Calculated properties

At the DFT (r2SCAN) level, germanium replacing silicon (Ge<sub>Si</sub>) (next to 6 Co, 1 Ir and 6 Si) in Co<sub>3</sub>IrSi<sub>4</sub> (R3) (25% Ge) shows a lattice parameter a of 6.379 angstrom, a unit-cell parameter c of 7.921 angstrom, a mean dopant-site bond length (CN = 13) of 2.623 angstrom and an atomic volume change ΔΩ/Ω<sub>0</sub> of 2.903 %.
According to DFT (r2SCAN), Bi substituting for Si in MoSi (P213) (25% Bi) has a lattice parameter a of 5.043 angstrom, a mean dopant-site bond length (CN = 13) of 2.968 angstrom and an atomic volume change ΔΩ/Ω<sub>0</sub> of 11.57 %.
According to DFT (r2SCAN), GeSi<sub>3</sub> (P2<sub>1</sub>/m) has a lattice parameter a of 6.696 angstrom, a cell parameter along the b axis of 3.868 angstrom, a unit-cell parameter c of 12.79 angstrom and a conventional unit-cell parameter β of 90.01 °.
According to DFT-PBE, phosphorus replacing tellurium (P<sub>Te</sub>) in BiCuOTe (P4/nmm) (1 in 8) has a lattice parameter a of 4.042 angstrom, a unit-cell parameter c of 9.641 angstrom, a mean dopant-site bond length (CN = 4) of 2.357 angstrom and an atomic volume change ΔΩ/Ω<sub>0</sub> of -1.827 %.
At the DFT-PBEsol level, YOCl (P4/nmm) (under -1.5% of biaxial strain in the (001) plane) shows a lattice parameter a of 3.806 angstrom and a unit-cell parameter c of 6.727 angstrom. As measured, unstrained YOCl (P4/nmm) has a = 3.895, c = 6.584 Å (powder X-ray diffraction).
According to DFT (r2SCAN), PtBaP (P2<sub>1</sub>3) has a lattice parameter a of 6.567 angstrom. As measured, it has a = 6.533 Å (SrSi2-type derivative).
According to r2SCAN+D3(BJ), 2H-NbS<sub>2</sub> has a lattice parameter a of 3.334 angstrom, a unit-cell parameter c of 12.21 angstrom, a crystal density of 4.437 g/cc, a mean NN distance of 2.472 angstrom and an average interlayer distance d of 6.105 angstrom. When it is measured, a = 3.33, c = 11.95 Å (X-ray diffraction) and the density is 4.41 g/cm³ (hexagonal).
According to DFT-PBE, indium on a lattice site (In<sub>Ge</sub>) (site 2 of 2) in 4H-Ge (12.5% In) has a lattice parameter a of 4.091 angstrom, a unit-cell parameter c of 13.94 angstrom, a mean dopant-site bond length (CN = 4) of 2.678 angstrom and an atomic volume change ΔΩ/Ω<sub>0</sub> of 5.413 %.
According to DFT-PBE, SrBaSb<sub>4</sub>O<sub>12</sub> (P2/m) has a lattice parameter a of 5.374 angstrom, a cell parameter along the b axis of 9.311 angstrom and a unit-cell parameter c of 5.676 angstrom.
According to DFT-PBE, boron replacing carbon (B<sub>C</sub>) (site 3 of 4) in Ge<sub>3</sub>C<sub>2</sub> (Cm) (12.5% B) has a lattice parameter a of 18.73 angstrom, a cell parameter along the b axis of 3.145 angstrom, a unit-cell parameter c of 5.007 angstrom, a mean dopant-site bond length (CN = 2) of 1.858 angstrom and an atomic volume change ΔΩ/Ω<sub>0</sub> of 0.873 %.
According to DFT-PBEsol, Hg substituting for Sc in a sheet of GeSc2Te4 (1 in 8) has a lattice parameter a of 4.107 angstrom, a geometric thickness (center to center of the outermost atoms) of 10.47 angstrom, a mean dopant-site bond length (CN = 6) of 3.335 angstrom and an areal strain based on area per atom of -0.092 %.
According to DFT-PBE, zinc replacing aluminum (Zn<sub>Al</sub>) in Al<sub>2</sub>CaSi<sub>2</sub> (P-3m1) (1 in 12) has a lattice parameter a of 4.149 angstrom, a unit-cell parameter c of 7.130 angstrom, a mean dopant-site bond length (CN = 4) of 2.549 angstrom and an atomic volume change ΔΩ/Ω<sub>0</sub> of -0.037 %.